Calculated properties

| crystal | space group | system | experiment | functional | remark | result |
|---|---|---|---|---|---|---|
| SrCaMgTeO6 | Cm | - | - | r2SCAN | - | static dielectric constant 21.9 |
| Mg6RuIn2 | P-62m | - | - | r2SCAN | - | mean density of states in a window of roughly ±0.2 eV centred on EF 0.492 states/eV per atom |
| SrCaBi2O6 | R3, rhombohedral | -2.25% biaxial strain in the (10-10) plane | - | HSE06 | - | mean atomic volume 14.8 Å3/atom |
| NaZnAsO4 | I-4 | - | - | PBEsol | doubtful: two programs disagree under PBEsol | κph ∥ c at room temperature 2.593 W/m-K |
| Mg2ZnCdSn2O8 | Imm2, orthorhombic | - | - | PBE0 | - | computed energy band gap 4.20 eV |
| samarium oxysulfide | P-3m1, trigonal | - | - | PBEsol | - | lowest ω_opt(Γ) (< 0 if imaginary) 103.6 cm-1 |
| GaAl2N3 | P4/nmm, tetragonal | at 5 GPa | GaAl2N3 (alloy, P63mc): band gap 4.87 eV (film, optical transmittance and reflectance) | HSE06 | - | computed energy band gap 3.94 eV |
| Be3Zn3TeSe5 | Cm, monoclinic | - | - | PBEsol | doubtful: it relaxed to a cell whose proportions differ from the given one's by over 8% | average ε∞ 7.026; long-wavelength refractive index n∞ averaged over polarisation directions 2.651 |
| NaScCdH6 | P-6, hexagonal | - | - | HSE06 | - | mass per unit volume 3.423 g cm⁻³; mean nearest-neighbour distance 1.983 Å; length of lattice vector a 5.675 Å; c 3.242 Å; first-shell ⟨d⟩ at the H site 2.369 Å |
| Li2YLuSeS3 | Pm, monoclinic | - | - | r2SCAN | without LO-TO splitting | maximum zone-center phonon frequency (no LO-TO splitting) 297 cm-1 |
| magnesium germanium nitride | R3m, rhombohedral | -0.5% uniaxial strain along [0001] | - | AM05 | - | mean atomic volume 12.2 Å3/atom |
| BaMg2P2 | Fddd, orthorhombic | - | - | PET-OMAD-S (machine-learned potential) | without LO-TO splitting | maximum zone-center phonon frequency (no LO-TO splitting) 379 cm-1 |